r²SCAN+rVV10 gives the (100) surface of ZnSiO3 (space group No. 62) (9.8 Å thick layer) an ionisation energy of 6.66 eV.
Experiment gives Al0.6Ga0.4N (alloy, wurtzite, P63mc) a band gap of 4.72 eV (film, 295 K, optical transmission). r²SCAN0 predicts that O_i^0 in Ga2Al3N5 (space group No. 12) (40-site supercell) has a computed largest eigenvalue gap in the neighborhood of the Fermi level of 5.250 eV and a computed occupied-unoccupied gap of 5.250 eV.
r²SCAN+SOC predicts that LaCuHf2N4 (space group No. 63) has an electron band mass of 0.61 m_0.
r²SCAN+rVV10 predicts that Zr2Sn3S7Se3 (space group No. 8) has a computed VBM–CBM gap of 1.11 eV.
MACE-MPA-0 (machine-learned potential) predicts that V_Ga^0 (12-fold site) in CaPdGa11 (space group No. 2) (26-atom simulation cell, with respect to the elemental phases) has a formation energy E_f of -0.05 eV.
PBEsol predicts that a neutral H interstitial in SrBPO5 (space group P3121) (24-atom cell, from the pure elements) has a formation energy E_f of 2.72 eV.
r²SCAN+D3(BJ) predicts that O_Se (site 3 of 4) in 4Ha-NbSe2 (substituted fraction x = 1/24) has a D(E) averaged from about 0.4 eV below to about 0.4 eV above E_F of 0.710 states/eV per atom.
HSEsol+SOC gives the (100) surface of BaZnP (space group No. 12) (11.4 Å thick layer) a computed VBM–CBM gap of 0.52 eV.
r2SCAN gives Ni_Fe in CaRuFeSi2 (space group No. 119) (substituted fraction x = 1/5) a cell parameter a of 3.968 Å, a lattice parameter c of 10.28 Å, an average of the 4 shortest interatomic distances from the doping site of 2.321 Å and an atomic volume change ΔΩ/Ω_0 of 0.748 %.
HSE06 predicts that the (10-10) surface of Hf2As (space group No. 189) (6.2 Å thick layer) has a computed VBM–CBM gap of 0.00 eV.
r²SCAN+SOC gives B_i^0 in TaNb6C3N4 (space group No. 8) (42-atom simulation cell, with respect to the elemental phases) (remark: doubtful: it includes the strain energy of another functional's geometry) a formation energy E_f of -1.90 eV.
PBEsol gives Rh_Ni in rhombohedral LaNiO3 (25% Rh-doped) a D(E) averaged from about 0.4 eV below to about 0.4 eV above E_F of 0.468 states/eV per atom, a spin polarization near E_F of -7.64 %, a total magnetization of the cell of 1.134 μ_B and a highest spin magnetic moment among all atomic sites of 0.434 μ_B.
HSE06 predicts that the (11-20) surface of CoOsF6 (space group R-3) (5.2 Å film) has a magnetic moment per atom of 0.88 Bohr magnetons per atom.
HSE06 predicts that RhCu4Al5 (space group P4/m) (remark: doubtful: it includes the strain energy of another functional's geometry) has an E_form of -0.45 eV atom⁻¹.
HSE06 gives V_N^0 (next to 3 Sc and 3 Y) in Y3Sc2InN6 (space group No. 164) (48-site supercell) a computed largest eigenvalue gap in the neighborhood of the Fermi level of 0.656 eV and a computed occupied-unoccupied gap of 0.000 eV.
rev-vdW-DF2 predicts that LaHg2 (space group P6/mmm) (remark: doubtful: it includes the strain energy of another functional's geometry) has an E_form of -0.52 eV atom⁻¹.
vdW-DF-cx gives Cu_i^0 in LaAuS2 (space group No. 57) (32-site supercell) (remark: doubtful) a total magnetization of the cell of 0.004 μ_B and a highest spin magnetic moment among all atomic sites of 0.000 μ_B.
PET-OMat-S (machine-learned potential) gives Nb_Fe in FeGa3 (space group No. 136) (substituted fraction x = 1/8) a ΔE_sub of 1.61 eV.
BEEF-vdW predicts that Se_Zr^0 in WC-type ZrSe (54-site supercell) has a D(E) averaged from about 0.4 eV below to about 0.4 eV above E_F of 0.296 states/eV per atom.
HSE06 gives Pb4CdS5 (space group I4/m) an E_form of -0.57 eV atom⁻¹.
rMS-RPBEl predicts that TaNbW2Ru4Co8 (space group No. 107) (remark: doubtful: it includes the strain energy of another functional's geometry) has a mixing energy relative to TaWRu2Co4 and NbWRu2Co4 in the P4mm structure of 0.041 meV per atom.
LDA gives V_O^0 (site 2 of 2) in YScAs2O8 (space group No. 119) (48-atom simulation cell, with respect to the elemental phases) (remark: doubtful: it includes the strain energy of another functional's geometry) a formation energy E_f of 2.71 eV.
SevenNet-l3i5 (machine-learned potential) gives Cs2ZnCl4F (space group No. 123) a bulk modulus B of 14 GPa.
HSE06 predicts that a (100)-oriented film of Au5Cu (~10 Å thick, outermost Au replaced by Zn) (remark: doubtful: this k-mesh is coarse for a metal) has a WF of 3.97 eV.